According to r²SCAN, Hf₄Al₃ (space group P6/mmm, No. 191) ((0001) biaxial strain, ε = +4.5%) has a mean atomic volume of 20 Å^3/atom.
According to HSE, Zn5Te2SSe2 (space group P1) (P1 order with 61% unlike pairs) has a mean atomic volume of 25 Å^3/atom.
According to DFT-LDA, Sr2HgGe (space group Pm-3m) has a mean atomic volume of 27 Å^3/atom.
At the GGA-PBEsol level, Fe₂Pd₅ (space group C2/c, No. 15) (-2.4% uniaxial deformation along [010]) shows a mean atomic volume of 14 Å^3/atom.
At the r²SCAN level, BaLaS₂Br (space group P4/nmm, No. 129) shows a mean atomic volume of 30 Å^3/atom.
At the rev-vdW-DF2 level, C₂F₆O (space group P2₁/m, No. 11) shows a mean atomic volume of 12 Å^3/atom.
Experiment gives unstrained Bi2O3 (P-421c) a volume of 16.88 Å³/atom (diffraction). At the PET-OMAD-S (machine-learned potential) level, tetragonal β-Bi₂O₃ ((001) biaxial strain, ε = +1%) shows a mean atomic volume of 17 Å^3/atom.
According to GGA-PBEsol, C₆H₂₈N₆S₆Pb₂ (space group P1̄, No. 2) has a mean atomic volume of 11 Å^3/atom.
According to r²SCAN, MgTaCu4 (space group F-43m) (-0.75% biaxial strain in the (001) plane) has a mean atomic volume of 13 Å^3/atom.
At the r²SCAN level, Co3Pd2Si5 (space group C2/m) shows a mean atomic volume of 13 Å^3/atom.
Measurements on unstrained TiPd3 (Pm-3m) find a volume of 13.94 Å³/atom (diffraction). According to DFT-LDA, L12 TiPd₃ ((111) biaxial strain, ε = +1.2%) has a mean atomic volume of 14 Å^3/atom.
At the SevenNet-l3i5 (machine-learned potential) level, MgHg3S2Se2 (space group R3m) shows a mean atomic volume of 28 Å^3/atom.
At the DFT-LDA level, Na₂CdBr₄ (space group Cmmm, No. 65) shows a mean atomic volume of 27 Å^3/atom.
At the BLYP level, MgAuP (space group P6₃/mmc, No. 194) shows a mean atomic volume of 20 Å^3/atom.
At the GGA-PBEsol level, VW4Ge3 (space group I4/mcm) (-0.75% biaxial strain in the (001) plane) shows a mean atomic volume of 14 Å^3/atom.
At the SevenNet-l3i5 (machine-learned potential) level, TaTi2O6 (space group P312) shows a mean atomic volume of 11 Å^3/atom.
According to SevenNet-l3i5 (machine-learned potential), Hg5Se4Te (space group P3m1) has a mean atomic volume of 32 Å^3/atom.
According to optPBE-vdW, Mg₄La₄BiAs₃O₂ (space group Amm2, No. 38) has a mean atomic volume of 22 Å^3/atom.
Experiment gives MgLa (Pm-3m) a volume of 31.05 Å³/atom (diffraction). According to MACE-MPA-0 (machine-learned potential), B2 MgLa (space group Pm3̄m, No. 221) has a mean atomic volume of 31 Å^3/atom.
According to PET-OMAD-S (machine-learned potential), half-Heusler HfPtPb (space group F4̄3m, No. 216) has a mean atomic volume of 22 Å^3/atom.
According to HSE, Mg₂C₃ (space group Pnnm, No. 58) ((001) biaxial strain, ε = -1%) has a mean atomic volume of 12 Å^3/atom.
According to DFT-LDA, Bi₃SbSeTe₅ (space group R3m, No. 160) (under 2 GPa pressure) has a mean atomic volume of 30 Å^3/atom.
According to HSE, HfCuGa₂ (space group Cmcm, No. 63) has a mean atomic volume of 16 Å^3/atom.
According to DFT-LDA, Sc₄AsTeSeS (space group Imma, No. 74) (Imma atomic arrangement with 100% mixed pairs) has a mean atomic volume of 19 Å^3/atom.